Computed values

compound	space group	case	method	remark	computed bandgap energy [eV]	expt.
rhombohedral CuRb5Sb2	R-3m, #166	-	HSE06	-	1.37	-
Lu2TeSI2	P21/m	-	HSE06	-	2.45	-
triclinic O13Sb2Sn3Zn2	P-1, #2	-	r2SCAN	-	1.10	-
tetragonal LiMgO16Sn2Ta3W	P-42_1m, #113	-	HSE06	-	4.06	-
Be2Zn3Al5As5Te5	P-4	-	HSE06	-	2.41	-
TlCu4Mg8Al3Se16	P-4m2	-	an optimally tuned hybrid with spin-orbit coupling	-	2.28	-
tetragonal Fe2O6Te	P4_2/mnm, #136	-	HSE06	-	3.31	-
triclinic Cd15Ge16HgN32	P1, #1	-	r2SCANh	-	2.05	-
Th2SiTe2	P-3m1	-	HSE06	-	0.23	-
tetragonal GeNdO8TaTh	I-4, #82	-	HSE06	4f levels left out	5.89	-
monoclinic BiCeMg2Mo6O24	P2_1, #4	-	HSE06	-	0.91	-
triclinic InLiMg2O5Zn	P1, #1	-	HSE06	-	3.56	-
tetragonal Ba2O5PRb	I4/mcm, #140	-	HSE06	-	4.38	-
TaN	Pm	-	r2SCAN	-	0.00	TaN (ε, hexagonal, P-62m): band gap 0 eV (a metal, no gap)
orthorhombic Br2I4Sn3	Fdd2, #43	-	HSE06	-	2.40	-
monoclinic Hf2Li2MgN4	Pm, #6	-	HSE06	-	2.86	-
orthorhombic IrNbTa	Cmm2, #35	-	r2SCAN	-	0.00	-
RbKLiAlAs2	C2/m	-	HSE06+D3	-	2.53	-
monoclinic EuLi17NO35Ta18	Cm, #8	-	HSE06	-	2.00	-
monoclinic Al6Ga5Li11Mg2O24	C2/m, #12	-	r2SCAN0	-	8.33	-
monoclinic AlBr2Cl4Rh	C2/c, #15	start: r²SCAN	GW (G₀W₀@r2SCAN)	-	3.57	-
KPd4Se2Cl4	P-42m	-	r2SCAN	-	0.00	-
trigonal ClNZn2	P-3m1, #164	-	HSE06	-	1.27	ClNZn2 (Pna21): band gap 3.21 eV
tetragonal Ba2Br2H5Na2Rb	I4/mmm, #139	-	HSE06	-	4.35	-